First-principles data

With r2SCAN, we obtain for rhombohedral MgZr₃ (No. 166) a mean density of states in a window of roughly ±0.2 eV centred on EF of 1.063 states/eV per atom and a mean Fermi speed of 3.646 10⁵ m/s.

Calculations on Zr3Nb4N7 (Cm) with HSE06 yield a mean density of states in a window of roughly ±0.4 eV centred on EF of 0.221 states/eV per atom.

Calculations on TiNbAl3Pt3 (Pmm2) with HSE06 yield a formation energy from the elements of -0.8 eV/atom.

With PBEsol, we obtain for rhodium replacing manganese in tetragonal MnGaGe (No. 129) (substituted fraction x = 1/8) a mean density of states in a window of roughly ±0.4 eV centred on EF of 0.575 states/eV per atom, a degree of spin polarisation around EF of -39.69 %, a net spin magnetic moment per cell of 11.03 μB and a maximum site-projected spin moment of 1.836 μB.

With HSE06, we obtain for a neutral lead-on-selenium antisite defect in hexagonal MgPbSSe (No. 187) (supercell of 32 atoms) a theoretical HOMO-LUMO gap of 0.000 eV.

Calculations on zirconium replacing hafnium in cubic HfMoFe₄ (No. 216) (substituted fraction x = 1/4) with TM yield a mean density of states in a window of roughly ±0.4 eV centred on EF of 1.228 states/eV per atom, a degree of spin polarisation around EF of 15.02 %, a net spin magnetic moment per cell of 30.5 μB and a maximum site-projected spin moment of 1.978 μB.

Calculations on trigonal Ti₂Mo₂S₅Se₃ (No. 156) with GFN1-xTB (tight binding) (remark: doubtful: it relaxed to a cell whose proportions differ from the given one's by over 8%) yield a mean density of states in a window of roughly ±0.4 eV centred on EF of 0.496 states/eV per atom.

With r2SCAN, we obtain for a neutral titanium-on-silicon antisite defect in monoclinic Ti₃SiO₈ (No. 10) (supercell of 48 atoms) an avg. 1NN radial relaxation around the defect (+ outward, − inward) of 0.133 Å and a largest displacement of a host atom of 0.149 Å.

With optB86b-vdW, we obtain for P substituting for C in PbCO2Cl (C2/m) (1 in 8) (remark: doubtful: the cell's symmetry or starting geometry may have kept it from a lower structure) a maximum site-projected spin moment of 0.175 μB.

With PBEsol, we obtain for trigonal NiAu₂Sb₆ (11-20) (No. 162) (6.8 Å thick film) (remark: doubtful: this method may have relaxed the cell to another structure than the given one) a mean density of states in a window of roughly ±0.2 eV centred on EF of 0.489 states/eV per atom.

With rev-vdW-DF2, we obtain for strontium replacing calcium in hexagonal Ca₂PdAl₃ (No. 194) (substituted fraction x = 1/12) a mean density of states in a window of roughly ±0.4 eV centred on EF of 0.428 states/eV per atom.

With optB88-vdW, we obtain for a neutral Li interstitial in LiIrPb2O6 (R3) (30-atom cell, from the pure elements) (remark: doubtful: it includes the strain energy of another functional's geometry) an E_f of -2.5 eV.

Calculations on a neutral ruthenium vacancy in tetragonal Ru₄Ir₅ (No. 139) (supercell of 27 atoms) with HSE06 yield a mean density of states in a window of roughly ±0.4 eV centred on EF of 0.757 states/eV per atom.

With HSE06, we obtain for hexagonal YRhZn (10-10) (No. 189) (12.2 Å thick film) (remark: doubtful) a mean density of states in a window of roughly ±0.2 eV centred on EF of 0.301 states/eV per atom.

Calculations on chalcopyrite silver indium selenide (110) (No. 122) (6.4 Å thick film) with LDA yield a CBM depth below vacuum of 4.6 eV.

Calculations on orthorhombic SrLaPd₂As₂ (No. 44) with PBEsol yield a mean density of states in a window of roughly ±0.4 eV centred on EF of 0.394 states/eV per atom, a G_VRH of 38.26 GPa, a polycrystalline Young's modulus (Hill) of 100.2 GPa, a highest zone-center phonon frequency of the computed cell of 230.2 cm⁻¹, a Poisson's ratio (Voigt–Reuss–Hill average) of 0.309 and a speed of sound (longitudinal, polycrystalline) of 4.348 km/s.

With MS-B86bl, we obtain for tellurium replacing selenium (site 2 of 2) in trigonal Cd₃SSe₂ (No. 157) (substituted fraction x = 1/12) a theoretical largest eigenvalue gap in the neighborhood of the Fermi level of 1.082 eV and a theoretical HOMO-LUMO gap of 1.082 eV.

With PET-OMAD-S (machine-learned potential), we obtain for Ca2Pd6Ge3 (P-62m) an elastic constant C44 of 42.19 GPa, a Poisson's ratio (Voigt–Reuss–Hill average) of 0.361, a speed of sound (longitudinal, polycrystalline) of 4.359 km/s, an aggregate shear-wave velocity VS of 2.034 km/s and a Debye temperature ΘD from the average sound velocity of 260.6 K.

Calculations on oxygen replacing nitrogen (next to 2 Hf and 4 Ti) in tetragonal Hf₃TiN₄ (No. 123) (substituted fraction x = 1/16) with SevenNet-0 (machine-learned potential) yield a substitutional energy of -1.0 eV.

Calculations on magnesium replacing zinc in cubic UNi₄Zn (No. 216) (substituted fraction x = 1/4) with PBEsol yield a mean density of states in a window of roughly ±0.4 eV centred on EF of 1.438 states/eV per atom.

With HSE06, we obtain for a neutral Mg interstitial in Mg3AuN (Pm-3m) (40-atom cell, from the pure elements) (remark: doubtful: it includes the strain energy of another functional's geometry) an E_f of 2.9 eV.

With revTPSS, we obtain for tetragonal InSb₂O₄Cl (No. 123) a mean atomic volume of 15 Å3/atom.

Calculations on orthorhombic K₂TlBr₃ (001) (No. 71) (7.0 Å thick film) with LAK yield an ionization energy of 5.2 eV.

Calculations on calcium replacing silver in monoclinic silver dichromate (No. 12) (substituted fraction x = 1/6) with r2SCAN yield a unit-cell parameter a of 7.308 Å, a length of lattice vector b of 9.101 Å, a unit cell dimension c of 4.901 Å, an average distance from the dopant site to its 6 nearest neighbors of 2.338 Å and a volume change per atom of 0.382 %.

Calculations on a neutral phosphorus-on-arsenic antisite defect (site 1 of 2) in rhombohedral Ga₄P₃As (No. 160) (48-site supercell, all Δμ = 0 relative to the elemental phases) with r2SCAN+rVV10 yield an E_f of -0.2 eV.

With rSCAN, we obtain for titanium replacing bismuth in eulytine (bismuth orthosilicate) (substituted fraction x = 1/8) a net spin magnetic moment per cell of 1 μB and a maximum site-projected spin moment of 0.869 μB.

Calculations on neutral copper at an interstitial site in trigonal manganese(II) fluorosulfate (No. 147) (supercell of 33 atoms) with rVV10 yield a net spin magnetic moment per cell of 14 μB and a maximum site-projected spin moment of 4.256 μB.

Calculations on tetragonal BaMn₂Bi₂ (101) (No. 139) (8.6 Å thick film) with PBEsol (remark: not the ground state) yield a vacuum work function of 4.0 eV.

With r2SCAN, we obtain for Au5Sn (R32) a unit-cell parameter a of 5.155 Å and a unit cell dimension c of 14.38 Å. When it is measured, a = 5.092, c = 14.333 Å (diffraction).

With LDA, we obtain for platinum replacing rhodium in monoclinic RhTaO₄ (No. 13) (substituted fraction x = 1/4) (remark: doubtful: it includes the strain energy of another functional's geometry) a substitutional energy of 1.7 eV.

With r2SCAN, we obtain for orthorhombic Li₃Ca₃Zn₅Sn (No. 44) a mean atomic volume of 21 Å3/atom.

With HSE06, we obtain for monoclinic Pb₆S₅Te (No. 12) a theoretical band gap of 0.9 eV.